Within DFT (LDA), rhombohedral indium sesquioxide (remark: doubtful: it includes the strain energy of another functional's geometry) is found to have a total-energy difference E − E_Ia-3 of 23.38 meV atom⁻¹.

ZnSnCSe (space group I2₁2₁2₁) (+0.75% uniaxial deformation along [010]) was studied in PET-OMAD-S (machine-learned potential), where its V/N equals 19.2 Å3/atom.

Within DFT-r2SCAN, K₂Ni₄Zn₂O₇ (space group P4₂/mnm) is found to have a total magnetic moment per atom of 0.00 μB per atom.

TaNb3Se8 (space group P2/m) was studied in SevenNet-l3i5 (machine-learned potential), where its E_form equals -0.63 eV atom⁻¹.

Zr₃Mo₂AlN₆ (space group P3m1) was studied in DFT-PBEsol, where its average DOS within approximately ±0.4 eV of the Fermi level equals 0.354 states/eV per atom.

Within RPBE, NbAl₂ (space group Fm-3m) (remark: doubtful) is found to have an average Fermi velocity of 3.779 10⁵ m/s.

Within DFT-PBEsol, elemental gallium-I ((100) in-plane biaxial strain of -0.5%) is found to have a calculated bandgap energy of 0.00 eV. In experiments on unstrained Ga (Cmce), the band gap is 0 eV (a metal, no gap).

TiSi3O8 (space group P3) (at 1.5 GPa) was studied in PET-OMAD-S+D3(BJ) (machine-learned potential), where its V/N equals 16.0 Å3/atom.

YScGaN3 (space group P3m1) was studied in PET-OMat-S (machine-learned potential), where its incompressibility equals 174 GPa.

Within DFT-PBE, InV₂CoH₆ (space group Amm2) is found to have an average DOS within approximately ±0.2 eV of the Fermi level of 0.447 states/eV per atom.

ZnSnO₂ (space group P4/nmm) was studied in DFT (LDA) (remark: doubtful: it includes the strain energy of another functional's geometry), where its E_form equals -1.38 eV atom⁻¹.

Mg₂PBr (space group R3m) was studied in GW (G0W0@PBE), where its calculated bandgap energy equals 1.37 eV.

La₂TiFeO₆ (space group P4/mmm) (at 5 GPa) was studied in DFT-PBEsol, where its total magnetic moment per atom equals 0.14 μB per atom.

anhydrous calcium sulfate (CaSO₄) (space group F-43m) (+2% axial strain along [111] at fixed cross-section) was studied in RPBE, where its calculated bandgap energy equals 4.69 eV.

Within DFT-PBEsol, 4H-elemental silicon (space group P6₃/mmc) ((11-20) in-plane biaxial strain of +2%) is found to have a ΔE vs. the undeformed cell of 10.17 meV atom⁻¹ and an average in-plane stress (tensile positive) of 3.982 GPa.

Within rSCAN, CuP2VSe6 (space group C2) (remark: doubtful: the average over energy may be far from the value at the Fermi level itself, and can even change the other way) is found to have an average DOS within approximately ±0.2 eV of the Fermi level of 0.443 states/eV per atom.

Within PW91, RbMgF3 (space group Pm-3m) (on the lattice of CsMgF3) is found to have a calculated bandgap energy of 6.26 eV.

Within GLLB-SC, W₂Mo₂S₃Se₅ (space group P3m1) ((0001) in-plane biaxial strain of +0.8%) is found to have a calculated smallest valence-to-conduction band gap at the same k-point of 1.003 eV.

Cs₄PbCl₆ (space group R-3c) was studied in DFT-PBE, where its mass density equals 3.582 g cm⁻³, its average nearest-neighbour interatomic distance equals 3.163 Å, its cell length a equals 13.48 Å, its cell length c equals 16.82 Å and its mean first-shell distance ⟨R⟩ for the Cl site equals 2.924 Å. Measurements on Cs4PbCl6 (R-3c) find a = 13.182, c = 16.641 Å.

Within PBE+SOC, L12 PdAu3 (space group Pm-3m) (+3% uniaxial strain along [001]) is found to have an average DOS within approximately ±0.2 eV of the Fermi level of 0.347 states/eV per atom.

La₂GaAlO₆ (space group P4/mmm) (at 7.5 GPa) was studied in DFT-PBEsol, where its average electron effective mass equals 0.51 m₀.

GdCo₄B₄ (space group P4₂/nmc) (+2.4% uniaxial deformation along [110]) was studied in DFT-PBE, where its total magnetic moment per atom equals 0.80 μB per atom.

Within DFT-PBE, GaAlSb₂ (space group Cm) is found to have an average distance from the Sb site to its 4 nearest neighbors of 2.693 Å.

Within SevenNet-0 (machine-learned potential), InGa₄P₅ (space group Imm2) (+4.5% axial strain along [100] at fixed cross-section) is found to have a ΔE vs. the undeformed cell of 14.67 meV atom⁻¹ and a stress along the uniaxial loading direction (positive for tension) of 4.661 GPa.